First-principles data

When Ag replacing Li (Ag_Li) in NaLiHg (P-6m2) (substituted fraction x = 1/12) is calculated with GGA-PBE, the a is 4.982 angstrom, the c lattice constant is 3.334 angstrom, the ⟨d⟩ from the doped site to its 3 NNs is 2.937 angstrom and the relative change in mean atomic volume is -0.231 %. We ran HSE on a (10-10) slab of wurtzite aluminum monophosphide (P63mc) (13.5 Å thick layer) (remark: doubtful: the step to a band edge, which was taken from another method's bands, may not hold here) and found that its electron affinity (EA) is 3.66 eV. We ran r²SCAN on F replacing O (F_O) (next to 6 Zn) in MgZn3O4 (R-3m) (substituted fraction x = 1/16) and found that its theoretical widest band gap in the vicinity of the Fermi level is 1.691 eV and its theoretical gap between the highest occupied and lowest unoccupied levels is 0.000 eV. Experimentally, Mg0.25Zn0.75O (alloy, wurtzite, P63mc) has a band gap of 3.8 eV (film, 300 K, optical absorption). We ran GGA-PBE on a (010) slab of InGaN2 (R-3m) (9.5 Å thick layer) and found that its mean nearest-neighbour distance is 2.042 angstrom, its film thickness (nucleus to nucleus) is 8.574 angstrom and its minimum interatomic distance is 1.931 angstrom. We ran r²SCAN on a 2D sheet of Hf3ZrS2Se4Te2 and found that its electron affinity (EA) is 4.87 eV. When CsCl-type SmCd (Pm-3m) is calculated with GGA-PBEsol, the a is 3.813 angstrom, the density is 7.872 g/cm3, the mean nearest-neighbour distance is 3.302 angstrom and the minimum interatomic distance is 3.302 angstrom. As measured, it has a = 3.771 Å (diffraction). When a neutral Mg vacancy (site 2 of 4) in Mg4SSe3 (R3m) (32-atom cell, from the pure elements) is calculated with revPBE (remark: doubtful: it includes the strain energy of another functional's geometry), the E_f is 4.62 eV. When a (11-20) slab of CuPt-ordered InGaSb2 (R3m) (4.5 Å thick layer) is calculated with r²SCAN, the electron affinity (EA) is 3.78 eV. We ran DFT-LDA on a 2D sheet of tin(II) oxide (Pmn21) (4L) and found that its ionization potential (IP) is 5.15 eV. When SnO (P4/nmm) is measured, the ionisation energy is 4.65 eV (film, p-type, measured in air, photoelectron spectroscopy in air). We ran r²SCAN on zinc-blende cadmium monosulfide and found that its theoretical bandgap is 1.61 eV. In experiments on it, the band gap is 2.4 eV (zincblende, 300 K, direct). When the (001) surface of rock-salt YBi (Fm-3m) (12.5 Å film) is calculated with WC, the theoretical bandgap is 0.00 eV. As measured, bulk YBi (Fm-3m) has a band gap of 0 eV (metallic, no gap). When a (10-10) slab of MgNiO2 (R-3m) (5.2 Å thick layer) is calculated with GGA-PBE, the work function is 4.74 eV.